Calculated properties

We ran PBEsol on Cs2Cd3Te4 (#72) and found that its volume is 37.3 Å³ per atom. When it is measured, the volume is 37.08 Å³/atom (diffraction).
We ran mTASK on SnP2S6 (R3) (on the r2SCAN+rVV10 structure) and found that its calculated least direct gap is 2.35 eV.
When D022 VNi3 is calculated with BLYP, the spin moment of V is 0.00 μB and the spin moment of Ni is 0.00 μB.
We ran PBE on alpha-P4S3 (#62) and found that its volume is 34.5 Å³ per atom. As measured, it has a volume of 24.29 Å³/atom (diffraction).
We ran vdW-DF-cx on Ag3VO4 (C2/c) and found that its calculated least direct gap is 1.14 eV.
When orthorhombic GeS (after r2SCAN+rVV10 structural relaxation) is calculated with HISS, the calculated band gap is 1.94 eV. In experiments on it, the band gap is 1.8 eV (300 K).
When LuCo3 (#166) is calculated with HSEsol, the spin moment of Lu is 0.32 μB and the spin moment of Co is 2.00 μB.
When avicennite (Tl2O3) is calculated with LDA, the lattice constant a is 10.489 Å. In the lab, it shows a = 10.543 Å (diffraction).
We ran HSE06 on chalcopyrite LiInTe2 (I-42d) and found that its volume is 33.1 Å³ per atom.
When KTiO(AsO4) (#33) is calculated with revPBE+D3, the static permittivity is 28.0. Experimentally, it has a static permittivity of 18.
When NaSb (#14) (after r2SCAN+rVV10 structural relaxation) is calculated with QSGW, the calculated band gap is 1.29 eV. In experiments on it, the band gap is 0.8 eV (monoclinic, approximate).
We ran LDA on LiTi2O4 spinel (remark: the same as without the splitting, since it is a metal in LDA) and found that its highest phonon at Γ with LO-TO splitting is 640 cm⁻¹.
When monoclinic MoO2 is calculated with revTPSS, the volume is 11.0 Å³ per atom. Experimentally, it has a volume of 10.96 Å³/atom (diffraction).
When BiMn2O5 (Pbam) is calculated with MS2, the lattice constant a is 7.499 Å, the lattice constant b is 8.551 Å and the lattice constant c is 5.717 Å. When it is measured, a = 7.54, b = 8.534, c = 5.766 Å (diffraction, on the paper's own axes).
We ran revPBE on Laves phase CsBi2 and found that its volume is 41.3 Å³ per atom.
When A15 V3Si is calculated with r2SCANh, the spin moment of V is 0.23 μB.